HInO2 (Pa-3): calculated and measured properties

Lattice constant a: lab: 5.315 Å (powder, X-ray diffraction) | calculated: PBEsol 5.321 Å